DFT results

Crystal  Symmetry  Case  Theory  Average volume per atom [Å³/atom]  lab value
rhombohedral PdCo3GeSi3  R3, rhombohedral  -3.6% uniaxial strain along [0001]  DFT-PBE  12  -
hexagonal FeMn  P-6m2, hexagonal  -  DFT (LDA)  10  -
CsCl-type AuMg  -  at 10 GPa  DFT-PBEsol  16  AuMg (Pm-3m) at ambient pressure: volume = 17.31 Å³/atom (diffraction)
tetragonal NiCu3  I4/mmm, tetragonal  -1% uniaxial strain along [100]  DFT-PBEsol  11  -
CrCl2  Pnn2  -1.6% biaxial strain in the (001) plane  DFT-PBEsol  21  unstrained CrCl2 (Pnnm): volume = 22.88 Å³/atom (diffraction)
InGaN2  Cm  +3% uniaxial strain along [100]  PET-OMat-S (machine-learned potential)  14  -
2H-SiGe  -  -  revPBE  22  -
RhCo4  R-3m  -  PET-OMat-S (machine-learned potential)  12  -
YRe2SiC  Cmcm  +1% biaxial strain in the (001) plane  SevenNet-0 (machine-learned potential)  16  -
orthorhombic Ni4SiGe3  Pmn21, orthorhombic  +3% uniaxial strain along [001]  DFT-PBEsol  13  -
trigonal Al2Tl3Mn  P321, trigonal  -  DFT-PBE  23  -
SnWO5  Pm  -  PET-MAD-S 1.6 (machine-learned potential)  13  -